First-principles data

Ba2VSi2O8 (P4bm) / r2SCAN+U / bulk elastic modulus 90 GPa
PbAlO3 (R3) / r²SCAN / bulk elastic modulus 155 GPa
Co4Be3Si (I4/mmm) / r²SCAN / bulk elastic modulus 232 GPa
hexagonal LiMoB₄ (P6/mmm) / r²SCAN / bulk elastic modulus 163 GPa
δ-Ni₂Al₃ (P3̄m1) / r²SCAN / bulk elastic modulus 146 GPa
GdLuCu2Ge2 (P3m1) / r²SCAN / bulk elastic modulus 96 GPa
cubic Ir₂Si (Fm3̄m) / r²SCAN / bulk elastic modulus 277 GPa
tetragonal LaZnSbO (P4/nmm) / r²SCAN / bulk elastic modulus 66 GPa
monoclinic Mn₂FeGeO₇(OH) (Pm) / r²SCAN / bulk elastic modulus 210 GPa
monoclinic RbTl₃(CO₃)Cl₂ (Pm) / r2SCAN+rVV10 / bulk elastic modulus 24 GPa
cubic Pt₇In (Fm3̄m) / r²SCAN / bulk elastic modulus 244 GPa
rhombohedral CdUO₄ / r²SCAN / bulk elastic modulus 169 GPa
auricupride (Cu₃Au) / r²SCAN / bulk elastic modulus 161 GPa [experiment: bulk modulus 152 GPa]
HfRe (Pm-3m) / r²SCAN / bulk elastic modulus 218 GPa
LiGaGe (P63mc) / r²SCAN / bulk elastic modulus 61 GPa
1T-VSeS (P3m1) / r2SCAN+rVV10 / bulk elastic modulus 42 GPa